Computed values

Compound; Symmetry; System; Method; Remark; Result; experiment
Pt₃Au₂La; Cmmm, #65; -; BEEF-vdW; -; heat of formation -0.6 eV atom⁻¹; -
PtLaI; P-3m1, #164; +1.5% biaxial strain in the (0001) plane; MACE-MPA-0+D3(BJ) (machine-learned potential); -; "strain energy 2.980 meV atom⁻¹; mean in-plane stress (negative in compression) 1.001 GPa"; -
cubic CdS; F-43m, #216; -; DFT (LDA); -; calculated band gap 0.9 eV; band gap = 2.42 eV (sphalerite, 298 K)
Sn₂Ni₂BaO₇; I4/mmm, #139; -; DFT (LDA); not the ground state; "electronic DOS in a window of about ±0.4 eV centered on the Fermi energy 0.377 states/eV per atom; spin polarization P close to the Fermi level -5.84 %; maximum local spin moment 1.123 Bohr magnetons"; -
Cd2HgBe2S5; R3m; -; TM; -; V/N 20 A^3/atom; -
LaAuIn2Si; Imm2; -; HISS; -; V/N 23 A^3/atom; -
KTe; Pbam, #55; -2.4% biaxial strain in the (001) plane; DD-PBE0; -; calculated band gap 1.7 eV; -
SrB₂S₄; Cccm, #66; -; revPBE0; -; V/N 20 A^3/atom; SrB2S4 (R-3): volume = 21.93 Å³/atom (diffraction)
K2HfCl2I4; C2/m; -1.2% uniaxial strain along [001]; LAK; -; calculated direct band gap 2.588 eV; -
Co₂SrSi₂; I4/mmm, #139; on the lattice of SrCo2Ge2; SevenNet-l3i5 (machine-learned potential); -; lowest optical phonon frequency at Γ (imaginary shown as negative) 112.0 cm^-1; -
Na2LiFe3O6; C2/m; -; MACE-MPA-0 (machine-learned potential); -; V/N 11 A^3/atom; -
Tl₃La₃S₃TeSe₂; Cm, #8; +1.8% shear strain between [100] and [010]; MACE-MPA-0 (machine-learned potential); -; "strain energy 0.688 meV atom⁻¹; τ 0.378 GPa"; -
VAlO₄; F-43m, #216; -; DFT (PBEsol); -; "lowest optical phonon frequency at Γ (imaginary shown as negative) 24.68 cm^-1; orientationally averaged electronic relative permittivity εr,∞ 2.563; n∞ (orientational average) 1.601; signed birefringence (nε − nω) 0.000"; -
HfSnSSe3; Cm; -; HSE06+D3(BJ); -; V/N 24 A^3/atom; -
Ba3SrTa2S9; P-3m1; -; DD-r2SCANH; -; calculated direct band gap 1.771 eV; -
HP3-SiS₂; -; -; MN12-SX; -; calculated direct band gap 4.297 eV; -